DFT results

C₆H₁₂O₂ (P1̄) by r2SCAN+rVV10 -> volume 8 Å3/atom [measured: volume 8.85 Å³/atom (150 K, diffraction)]